DFT results

r²SCAN run on hexagonal cadmium telluride finished: volume = 35.3 A^3/atom; vs experimental value: CdTe (F-43m): volume 34.01 Å³/atom (diffraction)
GGA-PBE run on α-Ta2C (P-3m1), neutral Ta interstitial, 27-atom cell finished: DOS near E_F (about ±0.4 eV) = 0.323 states/eV per atom
GGA-PBEsol run on Zn2SeS (Pmn21), (100) surface, 5.8 Å film finished: theoretical direct band gap = 2.532 eV
r²SCAN run on indium(III) antimonide-I (110) surface, 11.7 Å film (remark: doubtful: it includes the strain energy of another functional's geometry) finished: E_surf = 0.45 J m⁻²
r²SCAN+rVV10 run on r-TiAl2 finished: DOS near E_F (about ±0.4 eV) = 0.420 states/eV per atom
PBE+D3(BJ) run on HfTi4Se10 (P-3m1), neutral Ti vacancy (site 1 of 2), 45-atom cell, from the pure elements finished: E_f = 5.91 eV
TPSS run on MgAl2O4 (Imma), F substituting for O (next to 2 Al and 2 Mg), 12.5% F finished: theoretical maximum gap around the Fermi energy = 3.631 eV, theoretical HOMO-LUMO energy gap ΔE_HL = 0.000 eV
PET-OMAD-S (machine-learned potential) run on Ge2 Nb1 Si2 W1 (Cm) finished: isotropic shear modulus μ (Hill approximation) = 129.0 GPa, VRH-averaged elastic modulus E = 309.8 GPa, ν_H = 0.201, longitudinal wave velocity of the polycrystalline aggregate = 6.174 km s⁻¹, transverse sound velocity v_t of the polycrystalline aggregate = 3.777 km s⁻¹, Debye temperature (elastic) = 507.6 K